First-principles data

A15 V3Si, at 6 GPa by PBEsol -> DOS within ~0.2 eV of EF 1.458 states/eV per atom
CdCl2 in R-3m, -1.2% biaxial strain in the (0001) plane by PBE+D3(BJ) -> cell volume per atom 24.5 Å³ per atom [experiment: unstrained CdCl2 (R-3m): volume = 24.94 Å³/atom (diffraction)]